Calculated properties

Al2NP in P3m1 by PET-MAD-S 1.6 (machine-learned potential) => bulk modulus 123 GPa
Cd6ZnS7 in Cm by PET-OMAD-S (machine-learned potential) (remark: without LO-TO splitting) => highest zone-center phonon frequency 306 cm-1
AlScN2 in P4/mmm, +3% equibiaxial strain in (100) by DFT-PBE => lattice constant c 4.478 Å, density 3.880 g/cm³, mean distance to the nearest neighbour 2.186 Å, shortest distance from Al to its first shell of neighbours 2.186 Å, longest distance from Al to its first shell of neighbours 2.239 Å, strain normal to the (100) plane -1.014 %
antiperovskite NiFe3N, +1.5% strain applied along the [110] axis by MACE-MPA-0 (machine-learned potential) => energy relative to the unstrained cell 1.703 meV/atom, uniaxial stress, positive in tension 3.415 GPa
Al3In3P3Sb2As in P1 by PBE+D4 (remark: doubtful: it includes the strain energy of another functional's geometry) => formation energy -0.2 eV/atom
SnGaSr in P6_3/mmc by DFT-r2SCAN => lowest optical phonon at the zone centre (negative if imaginary) 36.21 cm⁻¹
rhombohedral barium metatitanate in R3m by DFT-PBEsol => volume 13 Å³/atom; vs observed: volume 12.84 Å³/atom (diffraction)
SnSi7C8 in Pm by HSE06@PBE => calculated band gap 2.4 eV
Mn4SeTe3 in P4mm, -0.5% equibiaxial strain in (001) by rev-vdW-DF2 => largest spin moment on one atom 3.546 μB, energy relative to the unstrained cell 0.256 meV/atom, mean in-plane stress, positive in tension -0.261 GPa
B20 PtAl in P213 by DFT-r2SCAN => melting point 1637 K; vs observed: melting point 1554 °C
CaRuO2Se in P4/mmm, at 15 GPa by DFT-PBEsol => density of states within about 0.2 eV of the Fermi level 0.497 states/eV per atom, spin polarisation near the Fermi level 9.46 %
Pb2SnTiO6 in Fm-3m, at 1.5 GPa by DFT-HSE06 => calculated smallest direct gap 4.251 eV